Calculated properties

crystal	space group	functional	incompressibility [GPa]	expt.
cristobalite-type boron arsenate	-	r2SCAN	58	bulk modulus = 49 GPa (powder, high-pressure X-ray diffraction)
Li4Mn3Ti5O16	Cm	r2SCAN+U	136	-
WOsB2	Amm2, no. 38	r2SCAN	364	-
HfS2I2	C2/m, no. 12	r2SCAN+D4	16	-
Ti6BN3	P21/m	r2SCAN	211	-
Rb2SiS3	C2/m, no. 12	r2SCAN+rVV10	21	-
HgZn2Se3	Cc, no. 9	r2SCAN+rVV10	63	-
CaTi2SnO6	Amm2, no. 38	r2SCAN+rVV10	100	-
MgAg5Au4	P-1, no. 2	r2SCAN	115	-
BaCoTeO6	P312, no. 149	r2SCAN+U	104	-
LaNb2O6	C2/m, no. 12	r2SCAN	134	-
Sr2Pt8P	Amm2, no. 38	r2SCAN	157	-
Sr3ZnO4	R-3c, no. 167	r2SCAN	92	-
LiSrCd4	P-6m2, no. 187	r2SCAN	42	-
SrMgPd	P2_1/c, no. 14	r2SCAN	45	-
AgGaTeSe	I212121	r2SCAN	50	-
HfTiB4	P6/mmm, no. 191	r2SCAN	257	-
Mg3Pd4Bi	R-3m	r2SCAN	102	-
Tb4GeSi3	Pmm2, no. 25	r2SCAN	93	-
Cu2ZnSiTeS3	Pmn21	r2SCAN	76	-
GdInO3	P63cm	r2SCAN	154	-
half-Heusler ZrIrAs	-	r2SCAN	170	-
Zn3Al2S6	R3, no. 146	r2SCAN	54	-
Cs2Hg3I8	Cm, no. 8	r2SCAN+rVV10	10	-
AgMgVO4	Pnma, no. 62	r2SCAN	107	-
Zr5Sb3As	P6_3/mcm, no. 193	r2SCAN+rVV10	122	-
CsCl-type ScCu	-	r2SCAN+rVV10	99	-
wurtzite-stannite Cu2CdSiSe4	-	r2SCAN	66	-
orthorhombic bismuth chromite	-	r2SCAN+U	191	-
Mg3MnTe4	P-43m, no. 215	r2SCAN	38	-
GdTl3	Pm-3m, no. 221	r2SCAN	53	-
Mg4RhGa3	Pmm2, no. 25	r2SCAN	66	-